[LDA] tetragonal Si2GeSn in P-4m2, No. 115, +1.2% biaxial strain in the (001) plane: energy relative to the unstrained structure = 2.461 meV atom⁻¹, mean in-plane normal stress in the tension-positive convention = 1.442 GPa
[HSE06@PBE] tetragonal Cs2CdPbBr6 in P4/mmm, No. 123, -1.5% biaxial strain in the (100) plane: computed Eg^dir = 2.504 eV
[PBEsol] CdMnZnS3 in Imm2, +0.75% biaxial strain in the (001) plane: a-axis length = 3.898 Å, cell parameter along the b axis = 3.915 Å, unit cell dimension c = 16.65 Å, mass density = 4.298 g cm⁻³, ⟨dNN⟩ = 2.368 Å, shortest bond length from Zn to its first coordination sphere = 2.335 Å
[PBE] TaGa3 in I4/mmm: volume per atom = 16.2 Å³/atom [expt.: volume 16.05 Å³/atom (diffraction)]
[PBE] orthorhombic LaNiGa2 in Cmmm, No. 65, +1.2% uniaxial strain along [010]: near-Fermi-level density of states (DOS, window half-width ≈ 0.2 eV) = 0.716 states/eV per atom, energy relative to the unstrained structure = 1.013 meV atom⁻¹, σ_uniaxial (tensile > 0) = 1.563 GPa
[optB88-vdW] Nb5Ti3N8 in P2/m, -3% uniaxial strain along [010] (remark: doubtful: the average over energy may be far from the value at the Fermi level itself, and can even change the other way): near-Fermi-level density of states (DOS, window half-width ≈ 0.4 eV) = 0.449 states/eV per atom
[PBE] HfMoN2 in P-6m2: near-Fermi-level density of states (DOS, window half-width ≈ 0.2 eV) = 0.609 states/eV per atom, average Fermi velocity = 2.812 10⁵ m/s
[r2SCAN] orthorhombic Sr2In2O5 in Ima2, No. 46, on the lattice of Ba2In2O5 (remark: doubtful): reciprocal of the direction-averaged inverse hole effective mass = 0.742 mₑ
[PBE+U] triclinic Na6Fe5Ag2O10 in P1, No. 1: maximum site-projected spin moment = 3.730 μB
[PBEsol] monoclinic La2Pd2ZnSn in Pc, No. 7, -2.4% biaxial strain in the (100) plane: a-axis length = 6.156 Å, cell parameter along the b axis = 5.725 Å, unit cell dimension c = 8.398 Å, mass density = 8.281 g cm⁻³, ⟨dNN⟩ = 2.675 Å, shortest bond length from La to its first coordination sphere = 2.891 Å
[r2SCAN+D3(BJ)] Cu2SeBr2 in Pmmm, at 1 GPa: near-Fermi-level density of states (DOS, window half-width ≈ 0.2 eV) = 0.784 states/eV per atom
[rigid-ion Morse (force field)] tetragonal Sn2GeSiO8 in P-4m2, No. 115: Voigt–Reuss–Hill shear modulus = 21.71 GPa, VRH-averaged elastic modulus E = 60.54 GPa, elastic stiffness coefficient c11 = 133.3 GPa, elastic stiffness coefficient c12 = 64.03 GPa, elastic stiffness coefficient c13 = 87.72 GPa, elastic stiffness coefficient c33 = 110.5 GPa
[PET-OMat-S (machine-learned potential)] hexagonal EuGe2 in P6/mmm, No. 191, +2% biaxial strain in the (0001) plane: volume per atom = 25.0 Å³/atom
[PBE] tetragonal WMoO6 in P4/mmm, No. 123 (remark: doubtful): near-Fermi-level density of states (DOS, window half-width ≈ 0.2 eV) = 0.074 states/eV per atom
[PBE] monoclinic FeNiO2 in P2/m, No. 10: total magnetic moment per atom = 0.00 μB/atom
[mBJ] trigonal YScAl2O6 in P-3m1, No. 164, +2.4% biaxial strain in the (10-10) plane: computed Eg^dir = 5.522 eV
[HSE06@PBE] tetragonal Bi2O2Se in I4/mmm, No. 139, +0.8% biaxial strain in the (001) plane: computed band gap = 1.09 eV
[PBE] rhombohedral PbCd3Se4 in R3m, No. 160: CBM effective mass = 0.22 mₑ
[PBEsol] cubic CdCuAl4O8 in F-43m, No. 216 (remark: doubtful): near-Fermi-level density of states (DOS, window half-width ≈ 0.4 eV) = 0.245 states/eV per atom, spin polarisation in the vicinity of the Fermi level = -74.25 %
[r2SCAN] ZnO in P4/mmm, -1% biaxial strain in the (001) plane (remark: doubtful: the gap is so narrow that the bands may be crossed or inverted): computed band gap = 0.13 eV [expt.: unstrained ZnO (phase not stated): band gap 3.37 eV (bulk literature value)]
[GFN1-xTB (tight binding)] Sn7Ge2Si7 in P3m1, at 3 GPa: volume per atom = 25.6 Å³/atom
[PBE] tetragonal Ca2SO in P4/mmm, No. 123: reciprocal of the direction-averaged inverse hole effective mass = 0.764 mₑ
[PET-OMAD-S (machine-learned potential)] orthorhombic SrHfMo2P6 in Pma2, No. 28: min. optical phonon freq. at Γ (imag. as negative) = -174.7 cm⁻¹
[PBEsol] orthorhombic PtIrAlAs in Pmn21, No. 31 (remark: doubtful: it includes the strain energy of another functional's geometry): formation energy from the elements = -0.51 eV per atom
[PBEsol] trigonal Zn8S5Se3 in P3m1, No. 156, +1% biaxial strain in the (0001) plane: relative change in the (0001) interplanar spacing = -0.631 %
[Stillinger-Weber (force field)] MoSSe, 2D sheet, +1% biaxial strain in its plane: energy relative to the unstrained structure = 2.382 meV atom⁻¹, mean normal membrane stress (tension positive) = 1.244 N/m
[PBE] orthorhombic CdZn2O3 in Cmc21, No. 36, -2% biaxial strain in the (001) plane: volume per atom = 13.5 Å³/atom
[PET-OMat-S (machine-learned potential)] tetragonal Hf2Zr2NbN5 in I4/mmm, No. 139: Voigt–Reuss–Hill shear modulus = 125.1 GPa, VRH-averaged elastic modulus E = 323.1 GPa, elastic stiffness coefficient c11 = 430.7 GPa, elastic stiffness coefficient c12 = 225.6 GPa, elastic stiffness coefficient c13 = 134.3 GPa, elastic stiffness coefficient c33 = 477.0 GPa
[r2SCAN+rVV10] tetragonal BiOI in P4/nmm: computed Eg^dir = 2.158 eV [expt.: smallest direct gap 1.94 eV (298 K, optical absorption)]
[LDA] hexagonal VNb2CN2 in P-6m2, No. 187: volume per atom = 10.0 Å³/atom
[r2SCAN+rVV10] trigonal TaHf3Se2Te6 in P3m1, No. 156: near-Fermi-level density of states (DOS, window half-width ≈ 0.4 eV) = 0.378 states/eV per atom
[SevenNet-l3i5+D3(BJ) (machine-learned potential)] rhombohedral Ge5SnN8 in R-3m, No. 166: bulk modulus B = 214 GPa